Computed values

chalcopyrite CdSnSb2, -2.4% isotropic strain within the (100) plane by r²SCAN -> cell parameter along the c axis 12.66 angstrom, crystallographic density Dx 5.761 g/cm³, mean nearest-neighbour distance 2.810 angstrom, smallest first-neighbour distance of cadmium 2.809 angstrom, longest Cd bond length in the first coordination shell 2.809 angstrom, out-of-plane strain ε⊥ for the (100) orientation 2.648 %
Ti2NiAu (space group P4mm, #99), +1.2% isotropic strain within the (100) plane by r²SCAN -> cell parameter along the c axis 6.097 angstrom, crystallographic density Dx 9.576 g/cm³, mean nearest-neighbour distance 2.627 angstrom, smallest first-neighbour distance of titanium 2.527 angstrom, longest Ti bond length in the first coordination shell 3.303 angstrom, out-of-plane strain ε⊥ for the (100) orientation -1.446 %
CaAuZn2Si (space group I4mm, #107), -3.6% axial strain in the [100] direction by r²SCAN -> cell parameter along the c axis 11.18 angstrom, crystallographic density Dx 7.172 g/cm³, mean nearest-neighbour distance 2.595 angstrom, smallest first-neighbour distance of calcium 3.116 angstrom, longest Ca bond length in the first coordination shell 3.615 angstrom, avg. transverse strain εT 0.967 %
YRh2NiB (space group P4/mmm, #123), -1% axial strain in the [100] direction by r²SCAN -> cell parameter along the c axis 3.983 angstrom, crystallographic density Dx 8.756 g/cm³, mean nearest-neighbour distance 2.204 angstrom, smallest first-neighbour distance of yttrium 2.872 angstrom, longest Y bond length in the first coordination shell 2.945 angstrom, avg. transverse strain εT 0.263 %
AgAlS2 (space group P3m1, #156), +0.5% isotropic strain within the (10-10) plane by HSE06 -> cell parameter along the c axis 6.892 angstrom, crystallographic density Dx 4.463 g/cm³, mean nearest-neighbour distance 2.412 angstrom, smallest first-neighbour distance of sulfur 2.376 angstrom, longest S bond length in the first coordination shell 2.751 angstrom, out-of-plane strain ε⊥ for the (10-10) orientation -0.361 %; vs experiment: unstrained AgAlS2 (chalcopyrite, I-42d): density 3.94 g/cm³; unstrained AgAlS2 (P3m1): a = 3.5, c = 6.84 Å (diffraction)
Y3ScO6 (space group R-3, #148), +1% axial strain in the [11-20] direction by r²SCAN -> cell parameter along the c axis 10.90 angstrom, crystallographic density Dx 4.783 g/cm³, mean nearest-neighbour distance 2.152 angstrom, smallest first-neighbour distance of scandium 2.102 angstrom, longest Sc bond length in the first coordination shell 2.151 angstrom, avg. transverse strain εT -0.318 %
TiCoGe (space group P-62m, #189), -2.4% axial strain in the [11-20] direction by r²SCAN -> cell parameter along the c axis 3.732 angstrom, crystallographic density Dx 7.412 g/cm³, mean nearest-neighbour distance 2.435 angstrom, smallest first-neighbour distance of cobalt 2.347 angstrom, longest Co bond length in the first coordination shell 2.987 angstrom, avg. transverse strain εT 0.744 %; vs experiment: unstrained TiCoGe (Fe2P type, hexagonal, P-62m): a = 6.222, c = 3.727 Å (X-ray diffraction)
L10 MnAl, -0.5% axial strain in the [100] direction by r²SCAN -> cell parameter along the c axis 3.669 angstrom, crystallographic density Dx 5.061 g/cm³, mean nearest-neighbour distance 2.651 angstrom, smallest first-neighbour distance of manganese 2.651 angstrom, longest Mn bond length in the first coordination shell 2.713 angstrom, avg. transverse strain εT 0.183 %; vs experiment: unstrained MnAl (τ (L1_0), P4/mmm): density 5.2 g/cm³; unstrained MnAl (τ, tetragonally distorted CsCl type, P4/mmm): a = 2.77, c = 3.54 Å